Computed values

crystal  symmetry  system  theory  remark  volume [Å^3/atom]  experiment
carbon dioxide phase I  -  -  r²SCAN+D4  -  13.9  volume = 14.82 Å³/atom (150 K, diffraction)
Al$_{7}$As$_{4}$Sb$_{3}$  R3  +0.8% uniaxial strain along [0001]  MACE-MPA-0 (machine-learned potential)  -  25.9  -
L10 FeNi  -  -  PBEsol  -  10.8  volume = 11.49 Å³/atom (diffraction)
Ti3MoC3N  R3m  -  r2SCAN  -  10.0  -
HfTa  Pm$\bar{3}$m  -  HSE06  -  20.1  -
AuCdAlTe3  Cm  -  HSE06  -  31.7  -
Co$_{2}$MoNiSi$_{5}$  Cm  +1% uniaxial strain along [001]  r2SCAN  -  13.2  -
AuBa$_{2}$NiSb$_{2}$  P$\bar{6}$m2  -  MACE-MPA-0 (machine-learned potential)  -  29.9  -
Pd4In3Sn3  P-1  -  PET-OMat-S (machine-learned potential)  -  21.2  -
Ge$_{3}$Si  P2$_{1}$/m  -  r2SCAN  -  22.0  -
Ga3BN2P2  P3m1  at 3 GPa  PBEsol  -  13.7  -
Al$_{3}$Cr  I4/mmm  +2% uniaxial strain along [001]  r2SCAN  not the ground state; doubtful  14.9  -